{"formula": "TaMoCuPt", "sg": "Pmmm, orthorhombic", "xc": "LDA", "formation energy [eV/atom]": -0.21}
{"formula": "B1 aluminum nitride", "case": "-1.5% biaxial strain in the (111) plane, other dimensions held", "xc": "r2SCANh", "theoretical smallest direct gap [eV]": 7.769, "observed": "AlN (F-43m): smallest direct gap 5.93 eV (film, spectroscopic ellipsometry)"}
{"formula": "Ta6O", "sg": "C2/m", "case": "at 5 GPa", "xc": "PBEsol", "remark": "without LO-TO splitting", "highest zone-center phonon frequency [cm-1]": 673}
{"formula": "GeSe2O6", "sg": "P2_1/c, monoclinic", "case": "-1% biaxial strain in the (100) plane", "xc": "PBEsol", "volume [Å³/atom]": 13.8}